Cd2 Ge1 Se4 [#121]
functional: r2SCAN
formation energy: -0.56 eV per atom

F1 Ge1 H3 [#14]
functional: r2SCAN+D3(BJ)
formation energy: -0.59 eV per atom

Hf1 Te6 V1 W1 [#156]
functional: MS-PBEl
remark: doubtful: it includes the strain energy of another functional's geometry
formation energy: -0.31 eV per atom

LaAlSi2 [P-3m1]
functional: r2SCAN-L
remark: doubtful: it includes the strain energy of another functional's geometry
formation energy: -0.53 eV per atom

C4 Ta7 V1 [#6]
functional: r2SCAN
formation energy: -0.68 eV per atom

wurtzstannite copper zinc tin sulphide
functional: BLYP
remark: doubtful: it includes the strain energy of another functional's geometry
formation energy: -0.50 eV per atom
experiment: Cu2ZnSnS4 (I-4): formation enthalpy -468 kJ/mol, or -0.606 eV per atom (at 298 K, by reaction calorimetry from simple sulphides)

B1 Os6 Si2 [#189]
functional: PET-OMat-S (machine-learned potential)
formation energy: 0.05 eV per atom

Cd3 Hg2 S4 Se1 [#119]
functional: PET-OMat-S (machine-learned potential)
formation energy: -0.45 eV per atom

Na4Au2I5Cl [C2/m]
functional: AM05
remark: doubtful: it includes the strain energy of another functional's geometry
formation energy: -0.94 eV per atom

Cu9 Ni1 Pt2 [#65]
functional: PBEsol
formation energy: -0.07 eV per atom

NiZrO3 [R-3]
functional: RPA@r2SCAN
formation energy: -2.53 eV per atom

Cd4 Ge3 N8 Si1 [#81]
functional: PET-OMAD-S (machine-learned potential)
formation energy: -0.24 eV per atom

Hg3 Pb1 S1 Se3 [#156]
functional: MS0
remark: doubtful: it includes the strain energy of another functional's geometry
formation energy: -0.20 eV per atom

kesterite copper cadmium germanium selenide [#82]
functional: PBEsol
formation energy: -0.30 eV per atom

Cu1 Hf2 N4 Sc1 [#63]
functional: PBEsol
formation energy: -1.37 eV per atom

Mg1 O4 Sn1 Zn2 [#25]
functional: MACE-MPA-0 (machine-learned potential)
formation energy: -1.73 eV per atom

B2 Ba2 Mn1 O6 [#166]
functional: LDA
remark: not the ground state; doubtful: it includes the strain energy of another functional's geometry
formation energy: -2.71 eV per atom

Hf1 Lu1 Sc1 Ti5 [#38]
functional: PBEsol
formation energy: 0.07 eV per atom

As2 B2 Ga1 Sb1 [#44]
functional: LDA
remark: doubtful: it includes the strain energy of another functional's geometry
formation energy: 0.16 eV per atom

Ir1 Mo1 Ru5 W1 [#5]
functional: SOGGA11
remark: doubtful: it includes the strain energy of another functional's geometry
formation energy: -0.16 eV per atom

Cs1 Li1 Te2 Zn1 [#119]
functional: LDA
formation energy: -0.93 eV per atom

Ge2 Ir3 Si1 Ta3 [#189]
functional: LAK
remark: doubtful: it includes the strain energy of another functional's geometry
formation energy: -0.53 eV per atom

C14H14Cl2N2OHg [P-1]
functional: LDA
remark: doubtful: it includes the strain energy of another functional's geometry
formation energy: -0.23 eV per atom

Dy2 Ir1 Ru3 Si4 [#21]
functional: MACE-MPA-0 (machine-learned potential)
formation energy: -0.98 eV per atom